With HSE06, we obtain for the (10-10) face of MnAl6Si2 (space group P-62m, hexagonal) (thickness t = 5.9 Å) a magnetic moment of 0.25 μB per atom.
With PBEsol, we obtain for the (10-11) face of Rh4Ni (space group R-3m, rhombohedral) (thickness t = 9.2 Å) a magnetic moment of 0.17 μB per atom.
Calculations on CoCu (space group R-3m, rhombohedral) with HISS yield a magnetic moment of 0.90 μB per atom.
Calculations on Mn4CoPd2Ni (space group I4/mmm, tetragonal) with BEEF-vdW yield a magnetic moment of 2.27 μB per atom.
With HSEsol, we obtain for the (100) surface of MnNi2Cu (space group I4/mmm) (7.2 Å film) a magnetic moment of 1.34 μB per atom.
Calculations on the (1 1 0) face of MnBiO4 (space group I41/amd, tetragonal) (thickness t = 5.1 Å) with HLE16 yield a magnetic moment of 0.33 μB per atom.
With PBEsol, we obtain for a (0001) thin film of Ti4Al3 (approximately 11 Å thick, with Ga on the outermost Al sites) a magnetic moment of 0.06 μB per atom.
Calculations on D03 Fe3Ge with r2SCAN+rVV10 yield a magnetic moment of 1.78 μB per atom. As measured, it has a saturation moment per atom of 1.323 μB (saturation magnetisation).
With r2SCAN, we obtain for the (010) surface of LiVTiSe4 (space group Cm) (6.9 Å film) a magnetic moment of 0.29 μB per atom.
Calculations on the (110) surface of MgFe4Rh5 (space group P4/mmm) (8.4 Å film) with HSE03 yield a magnetic moment of 1.82 μB per atom.
Calculations on a (11-20) thin film of CoCu2Al (approximately 8 Å thick, with Ti on the outermost Al sites) with PBEsol yield a magnetic moment of 0.13 μB per atom.
Calculations on the (1 0 1) face of ScTi2Co3 (space group P4/mmm, tetragonal) (thickness t = 11.3 Å) with r2SCAN (remark: doubtful) yield a magnetic moment of 0.36 μB per atom.